Simulation summary

Crystal	Symmetry	lab value	Functional	Volume [Å³/atom]
tetragonal HfTi2B4	P-4m2	-	DFT (r2SCAN)	10.3
rhombohedral CuScTe2	R3m	-	hybrid DFT (HSE06)	26.6
tetragonal NaGaAl	P4/nmm	-	DFT (r2SCAN)	21.5
cubic Na2HgF4	Fd-3m	-	DFT (r2SCAN)	14.9
tetragonal LaRu2As2	I4/mmm	-	DFT (r2SCAN)	19.1
cubic CaIn3	Pm-3m	-	DFT (r2SCAN)	25.7
hexagonal ThCo2H6	P6/mmm	-	DFT (PBEsol)	7.6
monoclinic Na2ZnGeS4	C2	-	DFT (PBEsol)	22.3
Li2AgBr3	P-3m1	-	DFT (r2SCAN)	22.0
triclinic HgC4F6	P-1	volume = 13.73 Å³/atom (110 K, diffraction)	r²SCAN+D4	14.0
tetragonal AgWO2I2	I-4m2	-	r²SCAN+rVV10	23.6
Hf2Cu2In	P4/mbm	-	DFT (r2SCAN)	17.5